First-principles data

We ran EAM (force field) on Al<sub>4</sub>Ag<sub>3</sub>Ti<sub>7</sub> (P4mm) and found that its min. optical phonon freq. at Γ (imag. as negative) is 25.48 cm⁻¹.
When NiCrBa<sub>2</sub>O<sub>6</sub> (P4/mmm) is calculated with PET-OMat-S (machine-learned potential) (remark: doubtful: it relaxed to a cell whose proportions differ from the given one's by over 8%), the min. optical phonon freq. at Γ (imag. as negative) is -385.5 cm⁻¹.
We ran revPBE on AlTa<sub>3</sub>C (Pm-3m) and found that its min. optical phonon freq. at Γ (imag. as negative) is 127.9 cm⁻¹.
We ran MACE-MPA-0 (machine-learned potential) on cinnabar HgTe (P3121) (at 2 GPa) and found that its min. optical phonon freq. at Γ (imag. as negative) is 26.08 cm⁻¹.
When B1 LiCl (+2% equibiaxial strain in (001), other strain components zero) is calculated with r²SCAN (remark: doubtful), the min. optical phonon freq. at Γ (imag. as negative) is -208.0 cm⁻¹.
When ZnCdSSe (R3m) (ε<sub>biax</sub> = -1% in the (0001) plane) is calculated with PET-OMat-S (machine-learned potential), the min. optical phonon freq. at Γ (imag. as negative) is 47.32 cm⁻¹.
When In2Ga2As3F3 (R3) is calculated with PET-MAD-S 1.6 (machine-learned potential), the min. optical phonon freq. at Γ (imag. as negative) is 21.06 cm⁻¹.
When zincblende InAs (F-43m) (ε<sub>biax</sub> = +2% in the (001) plane) is calculated with PBE, the min. optical phonon freq. at Γ (imag. as negative) is 195.4 cm⁻¹.
We ran PET-OMat-S+D3(BJ) (machine-learned potential) on anatase TiO<sub>2</sub> (I4<sub>1</sub>/amd) (+2% [110] uniaxial strain, lateral dimensions fixed) and found that its min. optical phonon freq. at Γ (imag. as negative) is 76.64 cm⁻¹.
We ran PBE on ScAlN2 (P3m1) (at 4 GPa) and found that its min. optical phonon freq. at Γ (imag. as negative) is 204.0 cm⁻¹ and its average high-frequency dielectric constant is 5.862.
When anti-CdCl2-type Cs2O (R-3m) (+1.2% biaxial strain in the (0001) plane) is calculated with PET-MAD-S 1.6 (machine-learned potential) (remark: doubtful: it relaxed to a cell whose proportions differ from the given one's by over 8%), the min. optical phonon freq. at Γ (imag. as negative) is 55.23 cm⁻¹.
We ran PBEsol on TiP (P63/mmc) and found that its min. optical phonon freq. at Γ (imag. as negative) is 152.1 cm⁻¹.
We ran PET-OMat-S (machine-learned potential) on NiTiSi<sub>2</sub> (P4/mmm) (ε<sub>biax</sub> = -1.5% in the (001) plane) and found that its min. optical phonon freq. at Γ (imag. as negative) is 61.65 cm⁻¹.
We ran PET-OMat-S (machine-learned potential) on NbHfC<sub>2</sub> (P4/mmm) (ε<sub>biax</sub> = +3% in the (001) plane) and found that its min. optical phonon freq. at Γ (imag. as negative) is 172.0 cm⁻¹.
We ran PBEsol on C16 FeZr<sub>2</sub> (+1% [100] uniaxial strain) and found that its min. optical phonon freq. at Γ (imag. as negative) is 71.99 cm⁻¹.
We ran r²SCAN on BiOBr (Pnma) and found that its min. optical phonon freq. at Γ (imag. as negative) is 32.44 cm⁻¹, its average high-frequency dielectric constant is 5.745 and its directionally averaged long-wavelength refractive index is 2.397. When BiOBr (layered BiOBr, P4/nmm) is measured, the refractive index is 2.2 (nanostructure, at 1550 nm, in the basal plane, spectral ellipsometry).
When a two-dimensional (2D) nanosheet of WPBr is calculated with PBE, the min. optical phonon freq. at Γ (imag. as negative) is 130.1 cm⁻¹.
We ran EAM (force field) on W5Mo3 (R32) and found that its min. optical phonon freq. at Γ (imag. as negative) is 108.3 cm⁻¹.
We ran MACE-MPA-0 (machine-learned potential) on RuTiV2O8 (Cm) and found that its min. optical phonon freq. at Γ (imag. as negative) is 113.7 cm⁻¹.
We ran rev-vdW-DF2 on TaP (I4<sub>1</sub>md) and found that its min. optical phonon freq. at Γ (imag. as negative) is 138.8 cm⁻¹.
We ran MACE-MPA-0 (machine-learned potential) on Mn3Fe3Zr2N2 (P-4m2) and found that its min. optical phonon freq. at Γ (imag. as negative) is 99.49 cm⁻¹.
We ran SevenNet-0 (machine-learned potential) on SrGe<sub>2</sub>O<sub>5</sub> (P-1) and found that its min. optical phonon freq. at Γ (imag. as negative) is 63.47 cm⁻¹.
When Al<sub>2</sub>AsSb (R3m) (shear strain of +1.2% between the [0001] and [1-100] directions) is calculated with PBEsol, the min. optical phonon freq. at Γ (imag. as negative) is 55.96 cm⁻¹.
We ran PET-MAD-S 1.6 (machine-learned potential) on rocksalt ScN (+2.4% [110] uniaxial strain) and found that its min. optical phonon freq. at Γ (imag. as negative) is 331.2 cm⁻¹.